{"compound": "KFe2PBr", "space_group": "#107", "system": "at 2 GPa", "method": "PET-OMat-S (machine-learned potential)", "volume per atom [Å³ per atom]": 19}
{"compound": "magnesium mercury telluride Mg2HgTe3", "space_group": "#119", "method": "DFT (PBEsol)", "mass density [g/cm³]": 5.178, "mean nearest-neighbour distance [Å]": 2.792, "unit-cell parameter a [Å]": 4.589, "unit cell dimension c [Å]": 19.25, "Mg-site bond length averaged over the 4 nearest neighbours [Å]": 2.789}
{"compound": "FeB-type YNi", "system": "+2.25% shear strain between [010] and [001]", "method": "DFT (PBE)", "mean nearest-neighbour distance [Å]": 2.690, "minimum first-shell distance around Y [Å]": 2.878, "longest Y–X distance (X = first-shell neighbor) [Å]": 2.983}
{"compound": "barium scandium niobium oxide Ba2ScNbO6", "space_group": "#123", "system": "+2% uniaxial strain along [110]", "method": "r2SCAN meta-GGA", "E_strain [meV per atom]": 4.190, "uniaxial normal stress (compression negative) [GPa]": 5.008}
{"compound": "lanthanum scandium oxide LaScO3", "space_group": "#156", "method": "B3LYP", "computed E_gap [eV]": 5.5, "lab value": "LaScO3 (Pnma): band gap = 6.0 eV (onset of optical conductivity)"}
{"compound": "potassium tin oxide K4SnO4", "space_group": "#2", "system": "-0.5% biaxial strain in the (001) plane", "method": "HSE06@PBE", "computed E_gap [eV]": 4.1}
{"compound": "strontium titanium vanadium oxide Sr2TiVO6", "space_group": "#123", "method": "DFT (PBE)", "magnetization M [μ_B/atom]": 0.1}
{"compound": "YZn intermetallic", "space_group": "#225", "method": "DFT-LDA", "electronic density of states near the Fermi level (within about 0.2 eV) [states/eV per atom]": 1.109, "average vF [10⁵ m/s]": 3.293, "E − E(CsCl-type) [meV per atom]": 316.6}
{"compound": "tungsten molybdenum telluride WMo3Te8", "space_group": "#25", "system": "-1% uniaxial strain along [001]", "method": "rev-vdW-DF2", "unit-cell parameter a [Å]": 3.543, "b-axis lattice constant [Å]": 14.10, "unit cell dimension c [Å]": 6.062, "mass density [g/cm³]": 8.185, "mean nearest-neighbour distance [Å]": 2.725, "minimum first-shell distance around Mo [Å]": 2.724}
{"compound": "Co3Ag", "space_group": "P-6m2", "system": "on the lattice of Co3Pd", "method": "r2SCAN meta-GGA", "magnetization M [μ_B/atom]": 1.3}
{"compound": "tantalum vanadium phosphide Ta2VP3", "space_group": "#174", "method": "r2SCAN+rVV10", "volume per atom [Å³ per atom]": 17}
{"compound": "trigonal Te", "method": "PBE+D3(BJ)", "volume per atom [Å³ per atom]": 32, "lab value": "volume = 33.94 Å³/atom (diffraction)"}
{"compound": "cubic ZnS", "system": "-3.6% biaxial strain in the (001) plane, other dimensions held", "method": "GW (G₀W₀@LDA)", "computed minimum vertical band gap [eV]": 3.675, "lab value": "unstrained ZnS (zinc blende, F-43m): band gap = 3.68 eV (direct, bulk)"}
{"compound": "Y4In4AlGaN10", "space_group": "#6", "method": "HSEsol", "computed minimum vertical band gap [eV]": 2.678}
{"compound": "Sn3GeS8", "system": "nanosheet, +1% uniaxial strain along a shortest lattice vector", "method": "HSE06 hybrid DFT", "computed minimum vertical band gap [eV]": 2.116}
{"compound": "vanadium tantalum niobium oxide V2TaNbO8", "space_group": "#12", "method": "optB88-vdW", "formation energy from the elements [eV atom⁻¹]": -3.0}
{"compound": "indium gallium aluminum selenide In2GaAlSe6", "space_group": "#146", "system": "+3% uniaxial strain along [0001]", "method": "DFT (PBE)", "average lateral strain [%]": -0.666}
{"compound": "HfZrSn2S8", "space_group": "P3m1", "method": "PET-OMAD-S+D3(BJ) (machine-learned potential)", "bulk modulus K [GPa]": 45}
{"compound": "Sr3TiRu2O9", "space_group": "Cmmm", "method": "DFT (PBE)", "electronic density of states near the Fermi level (within about 0.4 eV) [states/eV per atom]": 0.342, "near-EF spin polarization [%]": -21.69, "largest atomic spin magnetic moment [μ_B]": 1.263}
{"compound": "PbGeS2", "space_group": "#26", "system": "-1% uniaxial strain along [100]", "method": "optB88-vdW", "orientationally averaged effective hole mass (harmonic average) [m0]": 0.624, "E_strain [meV per atom]": 0.363, "uniaxial normal stress (compression negative) [GPa]": -0.459}
{"compound": "C14 TiFe2", "system": "+2% biaxial strain in the (11-20) plane, other dimensions held", "method": "DFT (PBEsol)", "magnetization M [μ_B/atom]": 0.7}
{"compound": "magnesium copper oxide MgCuO2", "space_group": "#187", "method": "DFT (PBEsol)", "formation energy from the elements [eV atom⁻¹]": -1.7}
{"compound": "barium strontium titanium oxide BaSrTi2O6", "space_group": "#160", "system": "-1% biaxial strain in the (0001) plane", "method": "DFT (PBEsol)", "lowest optical phonon frequency at Γ (imaginary shown as negative) [cm-1]": 87.57, "average ε∞": 6.282, "directionally averaged long-wavelength refractive index": 2.506, "lab value": "Ba0.5Sr0.5TiO3 (alloy, Pm-3m): electronic permittivity = 5.48 (298 K, square of refractive index, film deposited at 50% OMR, refractive index squared), refractive index = 1.97 (film, at 800 nm)"}
{"compound": "InGa5P3As3", "space_group": "#8", "method": "DFT-LDA", "orientationally averaged effective hole mass (harmonic average) [m0]": 0.138}